Within r2SCAN, Nb3CrC4 [No. 221] (-2% biaxial strain in the (001) plane) is found to have a lowest optical phonon at the zone centre (negative if imaginary) of 184.2 cm⁻¹.
Within optPBE-vdW, Sr6SnSiO2 [Fm-3m] is found to have a shear modulus (Hill average) of 38.13 GPa, a Young's modulus (Hill average) of 90.26 GPa, a highest zone-centre vibration of the computed cell of 336.6 cm⁻¹, a Poisson's ratio (Hill average) of 0.184, a longitudinal speed of sound in a polycrystal of 4.751 km/s and a transverse speed of sound in a polycrystal of 2.957 km/s.
Li2TlAsO4 [I-42m] was studied in r2SCAN+D3(BJ), where its energy of formation equals -1.67 eV/atom.
ordered In0.75Al0.25P [No. 6] was studied in revPBE0, where its calculated smallest direct gap equals 2.633 eV. In experiments on In0.75Al0.25P (alloy, P63mc), the band gap is 2.05 eV (nanostructure, 300 K, cathodoluminescence).
CuAg2VTe4 [P-42m] was studied in HSE06, where its calculated band gap equals 1.21 eV.
Within rev-vdW-DF2, In4Ga2As3Sb3 [No. 156] is found to have a calculated band gap of 0.00 eV.
Ba2ZnTeO6 [Fm-3m] was studied in PBEsol, where its volume equals 13.3 Å³/atom.
Within AM05, SrCd2GeSi [No. 42] is found to have a density of states within about 0.4 eV of the Fermi level of 0.332 states/eV per atom.
Within vdW-DF3-opt1, WPtHg [No. 129] is found to have a calculated band gap of 0.00 eV.
Within PBEsol, HfTiMnRu [No. 99] is found to have a longitudinal speed of sound in a polycrystal of 5.386 km/s, a transverse speed of sound in a polycrystal of 2.838 km/s and an elastic Debye temperature of 385.9 K.
Within OFR2, ordered W0.5Mo0.5GeSi [No. 38] is found to have an energy of formation of -0.17 eV/atom.
Na2ThBr6 [No. 162] was studied in MACE-MPA-0+D3(BJ) (machine-learned potential), where its bulk modulus equals 12 GPa.
Within rigid-ion Morse (force field), CaZrO3 [No. 161] is found to have a lowest optical phonon at the zone centre (negative if imaginary) of 157.7 cm⁻¹.
Within PBEsol, spinel Mg2SiO4 is found to have a mean electronic relative permittivity of 3.112, a long-wavelength refractive index (mean over directions) of 1.764 and a birefringence (extraordinary less ordinary index) of 0.000. In the lab, Mg2SiO4 (forsterite) shows a refractive index of 1.67 (at 589 nm, single value for birefringent crystal). In the lab, Mg2SiO4 (forsterite, Pnma) shows a size of the birefringence of 0.035 (at 589 nm, gamma minus alpha).
ScSbSe [No. 139] was studied in SOGGA11 (remark: without LO-TO splitting), where its top optical phonon equals 225 cm-1.
Within rVV10, ordered PbS0.25Se0.25Te0.5 [No. 6] (remark: without LO-TO splitting) is found to have a top optical phonon of 178 cm-1.
Within HSE06, HfTi2InB [No. 123] is found to have a calculated band gap of 0.00 eV.
Within PBEsol, Cu3SeF2 [No. 71] is found to have a density of states within about 0.2 eV of the Fermi level of 0.248 states/eV per atom.
ordered AgGaS0.5Se1.5 [No. 5] was studied in HSE06, where its density equals 5.347 g/cm³, its mean distance to the nearest neighbour equals 2.412 Å, its lattice constant a equals 12.35 Å, its lattice constant b equals 6.003 Å, its lattice constant c equals 5.922 Å and its β of the conventional cell equals 118.0 °.
Within PBEsol+SOC, CaCrMnP2 [No. 119] (-3% biaxial strain in the (100) plane) is found to have a density of states within about 0.2 eV of the Fermi level of 0.568 states/eV per atom, a largest spin moment on one atom of 1.604 μB and a largest orbital moment on one atom, in size of 0.022 μB.
CsBe2Cl5 [No. 5] was studied in PBEsol (remark: doubtful), where its hole mass (harmonic mean over directions) equals 1.982 m_e.
RbPCl3F [No. 1] was studied in AM05 (remark: doubtful), where its hole mass (harmonic mean over directions) equals 3.506 m_e.
Within PBEsol, ordered Ta0.5Nb0.5Mo3 [No. 38] is found to have a phonon-limited resistivity at 300 K of 4.8 μΩ cm.
TiRhCuGa [No. 216] was studied in HSE06, where its density of states within about 0.2 eV of the Fermi level equals 0.606 states/eV per atom, its mean Fermi velocity equals 3.890 10⁵ m/s, its shear modulus (Hill average) equals 45.04 GPa, its Young's modulus (Hill average) equals 124.6 GPa, its elastic constant C11 equals 200.4 GPa and its elastic constant C12 equals 165.9 GPa.